Crystal & Symmetry & Functional & Remark & Result \\
\hline
Ba2Ca2Mn3O9 & P3, #143 & r2SCAN & - & calculated band gap 1.06 eV \\
Hg2MnI6 & P2/c, #13 & r2SCAN+U+rVV10 & - & formation energy per atom -0.48 eV per atom \\
VO2F & Cc, #9 & r2SCAN & - & formation energy per atom -2.59 eV per atom \\
CaNiC2 & P1, #1 & PBE & - & volume 12.7 Å³/atom \\
Na3CuF5 & C2/c, #15 & r2SCAN & - & volume 12.6 Å³/atom \\
Gd2Pb & P6_3/mmc, #194 & PBE & - & net spin moment 5.20 μB per atom \\
LiZrSe2Cl & P-3m1, #164 & HSE06 & - & calculated band gap 1.29 eV \\
Li3Ti4C & R-3m & PBEsol & - & net spin moment 0.00 μB per atom \\
pyrargyrite Ag3SbS3 & R3c, #161 & HSE06 & - & calculated E_g (direct) 2.14 eV \\
KCuMn3S4 & Cmme, #67 & r2SCAN & - & formation energy per atom -1.02 eV per atom \\
NaSr2OsTc2O9 & C2/m, #12 & r2SCAN & - & volume 12.0 Å³/atom \\
perovskite RbCuF3 & I4/mcm, #140 & r2SCAN+rVV10 & - & maximum spin polarization of the current over all directions 0.0 %; largest altermagnetic band splitting 0.00 eV; average AM spin splitting 0.000 eV; E(lowest non-altermagnetic order) − E(lowest altermagnetic order) -23.1 meV per magnetic atom \\
SrPbSiO3(SeO3) & Cm, #8 & r2SCAN & - & formation energy per atom -2.18 eV per atom \\
TaZnAl & P4122 & r2SCAN & - & net spin moment 0.00 μB per atom \\
ScBC & Cmcm, #63 & rev-vdW-DF2 & - & formation energy per atom -0.60 eV per atom \\
Lu2Bi2O5Se & I-4m2, #119 & HSE06+D3 & - & net spin moment 0.00 μB per atom \\
Fe5O8 & P-1, #2 & r2SCAN & - & calculated density 5.18 g/cm^3; decomposition energy ΔE_d (compound minus competing phases) 47 meV/atom; cohesive energy of the solid 5.12 eV per atom \\
K2TcI6 & I4/m, #87 & r2SCAN+rVV10 & - & calculated density 4.54 g/cm^3; cohesive energy of the solid 2.81 eV per atom \\
HgH2 & Cmc2_1, #36 & rev-vdW-DF2 & - & net spin moment 0.00 μB per atom \\
BaSm2O4 & Cmcm, #63 & HSE06 & 4f levels left out & calculated E_g (direct) 4.21 eV \\
Sc2Ti2Fe2P3 & Amm2, #38 & r2SCAN & - & volume 14.4 Å³/atom \\
Cs2PbF6 & Amm2, #38 & HSEsol & - & formation energy per atom -2.42 eV per atom \\
Sm3Y3MoTe2 & P-62m, #189 & the Hubbard-I limit (on PBEsol, with multiplets scaled to measurement) & - & unoccupied 4f state energy measured from the Fermi energy 0.45 eV; mean lanthanide oxidation state in the Hubbard-I limit 3 \\
BaBiO(BO3) & C2/m, #12 & HSE06 & - & calculated E_g (direct) 4.94 eV \\
Ga2HfTe4 & P6_3/mmc, #194 & r2SCAN & - & calculated density 6.12 g/cm^3; decomposition energy ΔE_d (compound minus competing phases) 6 meV/atom \\
RbAgTe & P4/nmm & PBE & - & calculated density 5.25 g/cm^3; decomposition energy ΔE_d (compound minus competing phases) 56 meV/atom; cohesive energy of the solid 2.51 eV per atom \\
CuGaBr4 & I-4, #82 & r2SCAN+rVV10 & - & calculated density 4.50 g/cm^3; decomposition energy ΔE_d (compound minus competing phases) -28 meV/atom; cohesive energy of the solid 2.94 eV per atom \\
SrCu2Ge2 & P4/nmm, #129 & r2SCAN & - & formation energy per atom -0.36 eV per atom \\
PbFe2Te4 & C2/m, #12 & r2SCAN linear response & - & magnon bandwidth from linear-response theory 188 meV; Curie-Weiss temperature from linear response -1869 K; magnon velocity v_m calculated by the linear-response method 80.3 km s⁻¹ \\
Ag5Fe3In2S10 & Pmm2, #25 & r2SCAN & - & net spin moment 0.00 μB per atom \\
B1 YC & - & r2SCAN & - & volume 16.5 Å³/atom \\
RbLiAl2Se4 & Cc & PBE0 & - & calculated band gap 4.54 eV \\